Calculated properties

| crystal | symmetry | system | observed | theory | remark | result |
|---|---|---|---|---|---|---|
| CaPbO2S | P4mm | - | - | DFT (r2SCAN) | - | volume 19 Å³/atom |
| LaY3O6 | Cm | - | - | DFT-PBEsol | - | highest zone-centre vibration of the computed cell 581.4 cm⁻¹; energy of mixing from La2O3 and Y2O3 in the P-3m1 structure 16.60 meV/atom |
| Sc2NiZnSi2 | Pmm2 | - | - | PET-OMat-S (machine-learned potential) | - | shear modulus (Hill average) 70.81 GPa; Young's modulus (Hill average) 173.4 GPa; Poisson's ratio (Hill average) 0.224; longitudinal speed of sound in a polycrystal 6.512 km/s; transverse speed of sound in a polycrystal 3.882 km/s; elastic Debye temperature 508.6 K |
| RbK2AgO2 | I4/mmm | - | - | hybrid DFT (HSE06) | - | theoretical band gap 2.6 eV |
| Zn2TiGeO6 | R3 | - | - | hybrid DFT (HSE06) | - | energy of formation -2.0 eV/atom |
| CuGa2AsS2 | I-4m2 | - | - | hybrid DFT (HSE06) | - | energy of formation -0.6 eV/atom |
| VNi2Zn | P4/mmm | - | - | PET-OMat-S (machine-learned potential) | without LO-TO splitting | top optical phonon 289 cm-1 |
| Co4P4Se3S | R3 | - | - | hybrid DFT (HSE06) | - | theoretical band gap 1.8 eV |
| Cs2HgSe | Fm-3m | - | - | evGW0@r²SCAN | - | theoretical band gap 2.8 eV |
| Ti4Pd | I4/mmm | - | - | DFT (r2SCAN) | - | volume 16 Å³/atom |
| V2WSi6 | C222 | - | - | DFT-PBEsol | - | elastic Debye temperature 701.3 K |
| La3In2Ga | P-3m1 | - | - | DFT (r2SCAN) | without LO-TO splitting | top optical phonon 142 cm-1 |
| AuSn2 | R-3m | +2.25% shear strain between [11-20] and [0001] | - | hybrid DFT (HSE06) | without LO-TO splitting | top optical phonon 107 cm-1 |
| Mg2Pd3As | R-3m | - | - | DFT-PBEsol | - | elastic constant C33 227.2 GPa; elastic constant C44 38.06 GPa; Poisson's ratio (Hill average) 0.339; longitudinal speed of sound in a polycrystal 4.957 km/s; transverse speed of sound in a polycrystal 2.445 km/s; elastic Debye temperature 321.7 K |
| ScAl2CNO | R-3m | - | - | DFT-PBEsol | - | elastic constant C33 294.0 GPa; elastic constant C44 127.4 GPa; Poisson's ratio (Hill average) 0.225; longitudinal speed of sound in a polycrystal 10.02 km/s; transverse speed of sound in a polycrystal 5.970 km/s; elastic Debye temperature 882.9 K |
| Ta2Fe2Ir3Rh | Fmmm | - | - | AM05 | doubtful: it includes the strain energy of another functional's geometry | energy of formation -0.4 eV/atom |
| SrCa2O3 | P-3m1 | - | - | DFT (LDA) | - | hole mass (harmonic mean over directions) 0.805 m_e; shear modulus (Hill average) 76.54 GPa; Young's modulus (Hill average) 189.1 GPa; elastic constant C11 214.6 GPa; elastic constant C12 67.30 GPa |
| CdSbO2F | P21/m | +1% biaxial strain in the (100) plane, other dimensions held | - | SevenNet-l3i5+D3(BJ) (machine-learned potential) | without LO-TO splitting | top optical phonon 630 cm-1 |
| LaCaNi4In2 | P-6m2 | - | - | PET-OMat-S (machine-learned potential) | - | volume 20 Å³/atom |
| BePbSn2Te4 | P2/m | - | - | DFT-PBEsol | - | density of states within about 0.2 eV of the Fermi level 0.122 states/eV per atom; shear modulus (Hill average) 23.86 GPa; Young's modulus (Hill average) 61.46 GPa; Poisson's ratio (Hill average) 0.288; longitudinal speed of sound in a polycrystal 3.384 km/s; transverse speed of sound in a polycrystal 1.846 km/s |
| KLi2Bi | Pmmn | - | - | MACE-MPA-0+D3(BJ) (machine-learned potential) | - | elastic Debye temperature 192.3 K |
| Sr2AsBr | R-3m | +3.6% biaxial strain in the (0001) plane | - | vdW-DF-cx | - | volume 33 Å³/atom |
| Hf2TiSe3S3 | P1 | - | - | rVV10 | - | lowest optical phonon at the zone centre (negative if imaginary) 52.20 cm⁻¹ |
| zinc-blende BeSe | F-43m | at 5 GPa | BeSe (F-43m): highest zone-centre phonon = 501 cm⁻¹ (film, Raman scattering) | PBEsol+D3(BJ) | without LO-TO splitting | top optical phonon 571 cm-1 |
| Ta2Nb3Mn | R-3m | - | - | AM05 | doubtful: it includes the strain energy of another functional's geometry | energy of formation 0.1 eV/atom |
| Li5Pt | P-62m | - | - | MACE-MPA-0 (machine-learned potential) | - | shear modulus (Hill average) 10.73 GPa; Young's modulus (Hill average) 28.51 GPa; elastic constant C11 36.80 GPa; elastic constant C12 23.13 GPa; elastic constant C13 16.37 GPa; elastic constant C33 68.50 GPa |
| Cu4ZnGe2 | P4/mmm | - | - | hybrid DFT (HSE06) | doubtful: it includes the strain energy of another functional's geometry | energy of formation 0.1 eV/atom |
| BAl3Sb4 | R3m | - | - | DFT (r2SCAN) | - | density of states within about 0.2 eV of the Fermi level 0.030 states/eV per atom |
| Nb4ZnSiC2 | P-6m2 | - | - | rev-vdW-DF2 | doubtful: it includes the strain energy of another functional's geometry | energy of formation -0.5 eV/atom |
| TaNi2Si2 | I4/mmm | on the lattice of HfNi2Si2 | - | DFT-PBEsol | - | resistivity from phonons at 300 K (in the basal plane) 30.79 μΩ cm; resistivity from phonons at 300 K (along c) 22.76 μΩ cm; electron-phonon coupling constant λ 0.307; electrons' mean free path at 300 K 5.845 nm |
| InAl3AsSb3 | R3m | - | - | DFT (LDA) | without LO-TO splitting | top optical phonon 339 cm-1 |
| Ti3W5 | Cmmm | - | - | hybrid DFT (HSE06) | - | lowest optical phonon at the zone centre (negative if imaginary) 101.3 cm⁻¹ |